Simulation summary

ordered Ga0.875Al0.125S (P3m1, No. 156) | DD-RSH-CAM | calculated band gap 2.5 eV
Sr2TiSnO6 (Pmm2) | HSE06 | calculated smallest direct gap 4.548 eV
digallium trisulfide (I41md, No. 109), +1% uniaxial strain parallel to [001] | r2SCAN | volume 25 Å³/atom; vs measured: unstrained Ga2S3 (Cc): volume = 21.34 Å³/atom (294 K, diffraction)
BN4PSi (R3, No. 146) | HSE03 | calculated band gap 5.4 eV
As2O6Pb (P-31m, No. 162), pressurized to 7.5 GPa | LDA | hole mass (harmonic mean over directions) 0.605 m_e
AgInSn (R3m, No. 160) | PET-OMAD-S (machine-learned potential) (remark: doubtful: it relaxed to a cell whose proportions differ from the given one's by over 8%) | volume 22 Å³/atom
C4H20Cl6Ir2O6 (P-1, No. 2), +3% uniaxial strain parallel to [100] | rVV10 (remark: doubtful) | hole mass (harmonic mean over directions) 8.764 m_e
BaF6Te (C2, No. 5) | PET-MAD-S 1.6 (machine-learned potential) | volume 17 Å³/atom; vs measured: BaF6Te (Fdd2): volume = 16.11 Å³/atom (diffraction)
HfPt2S2Se4 (P3m1, No. 156) | HSE12s | calculated band gap 0.8 eV
Cu2Se2SnTe (Imm2, No. 44) | LDA | density of states within about 0.2 eV of the Fermi level 0.090 states/eV per atom
Pb2STe2Zn (I4/mmm, No. 139) | SevenNet-0 (machine-learned potential) | formation energy -0.3 eV/atom
AlGaP2Se4Te4 (P1, No. 1), +1% uniaxial strain parallel to [100] | r2SCAN | energy relative to the unstrained cell 0.422 meV/atom | uniaxial stress, positive in tension 0.444 GPa
NiAs-type titanium monosulphide | PBEsol | lowest optical phonon at the zone centre (negative if imaginary) 255.8 cm⁻¹
Ag2AuCdSc4 (R-3m, No. 166) | PBEsol | lowest optical phonon at the zone centre (negative if imaginary) 40.79 cm⁻¹
GeSi8Sn3 (Cm, No. 8) | PET-OMat-S (machine-learned potential) | bulk modulus 54 GPa
CH4N2Se (P4/nmm, No. 129), pressurized to 0.5 GPa | rev-vdW-DF2 | volume 12 Å³/atom